When unstrained MoN (P63mc) is measured, the volume is 10.01 Å³/atom (diffraction). PET-OMat-S (machine-learned potential) gives δ-molybdenum mononitride [P6_3mc] (+1.5% biaxial strain in the (0001) plane) a V/N of 10.3 Å^3/atom.
Measurements on SnCu3 (Cmcm) at ambient pressure find a volume of 14.27 Å³/atom (293 K, diffraction). MACE-MPA-0 (machine-learned potential) gives SnCu3 [P-3m1] (at 2 GPa) a V/N of 15.6 Å^3/atom.